Calculated properties

At the r2SCAN meta-GGA level, H_i^{×} in WAl3 in #12 (W-rich limit, 32-atom supercell) shows a defect formation energy of 0.6 eV.

At the DFT (PBEsol) level, Ta6Mo5Co in #71 shows a frequency of the lowest Γ-point optical mode (negative values denote imaginary frequencies) of 108.0 1/cm.

According to DFT (PBEsol), the Au5Zn4Ge (101) surface in #123 (6.3-Å-thick slab) has a ⟨dNN⟩ of 2.587 Å, a height difference between the highest and lowest nuclei in the film of 7.622 Å and a shortest interatomic distance of 2.552 Å.

According to r2SCAN+SOC, V_Al^{×} (6-fold site) in Co2AgCu2Al5 in #8 (30-site supercell, all Δμ = 0 relative to the elemental phases) (remark: doubtful: it includes the strain energy of another functional's geometry) has a defect formation energy of 2.6 eV.

At the r2SCAN meta-GGA level, Sb_Si (4-fold site) in Mo2CoNiSi2 in #160 (substitution level 1/8) shows an energy of substitution of 0.9 eV.

According to r2SCAN meta-GGA, the ScBiO4 (001) surface in #13 (10.6-Å-thick slab) has an E_surf of 1.4 J m-2.

According to DFT (PBEsol), RuCo2Ni3Cu2 in #12 has an atomic volume of 11 Å3/atom.

According to DFT (PBEsol), the LaTl5Te4 (010) surface in #12 (9.2-Å-thick slab) has a conduction band minimum below the vacuum level of 3.3 eV.

At the WC level, La_Sr in Sr2MgAg in #225 (substitution level 1/16) (remark: doubtful: it includes the strain energy of another functional's geometry) shows an energy of substitution of -0.1 eV.

At the HSE06 hybrid DFT level, V_Al^{×} (6-fold site) in Al2S3 in #12 (Al-rich limit, 60-atom supercell) (remark: doubtful: it includes the strain energy of another functional's geometry) shows a defect formation energy of 7.1 eV.

At the r2SCAN meta-GGA level, Pt_Pd (12-fold site) in Pd5AgSe in #123 (substitution level 1/20) shows an energy of substitution of 0.1 eV.

At the PBEsol+D3(BJ) level, CaLaAgTe3 in #11 shows an orientationally averaged effective hole mass (harmonic average) of 0.360 m0.

At the SG4 level, W substituting for Mo in Ti4MoC4N in R-3m (1 in 4) (remark: doubtful: it includes the strain energy of another functional's geometry) shows an energy of substitution of 0.0 eV.

According to DFT (PBEsol), a (001) thin film of LiCaAs (about 8 Å thick, with barium in place of the outermost calcium) has an ionisation energy of 1.9 eV.

According to HSE06 hybrid DFT, La_Ti in MoSi2-type Ti2Pd (substitution level 1/18) has a density of states within about 0.4 eV of the Fermi energy of 0.546 states/eV per atom.

At the r2SCAN meta-GGA level, the (100) surface of Pb4GeSe5 in I4 (9.5 Å film) shows a calculated band gap of 1.4 eV. In the lab, bulk Pb4GeSe5 (alloy, Fm-3m) shows a band gap of 0.35 eV (300 K).

At the rMS-RPBEl level, Lu_Ti in 1T-TiSe2 (11.1% Lu substitution) shows a density of states within about 0.4 eV of the Fermi energy of 0.202 states/eV per atom.

At the MACE-MPA-0 (machine-learned potential) level, V2W in #194 shows a compression modulus of 211 GPa.

According to DFT (PBEsol), Sr2SbBr in #141 (remark: without LO-TO splitting) has a highest Γ-point phonon frequency of 145 1/cm.

According to MACE-MPA-0 (machine-learned potential), the (101) surface of CdSe in P42/mnm (11.2 Å film) has an E_surf of 0.3 J m-2.

According to HSE12s, Li2CaI4 in C2/m has a calculated Eg (direct) of 5.148 eV.

At the BEEF-vdW level, TiNi4Cu3 in #69 shows a density of states within about 0.4 eV of the Fermi energy of 0.627 states/eV per atom.

At the DFT (PBEsol) level, Ge_i^{×} in SnGe3Si6 in #119 (30-site supercell, all Δμ = 0 relative to the elemental phases) shows a defect formation energy of 2.9 eV.

At the HSE06 hybrid DFT level, a (100) film of Y2Ge3N4O3 (about 8 Å thick (on the ordered crystal's own axes), with As for the outermost N) shows a calculated Eg (direct) of 1.119 eV.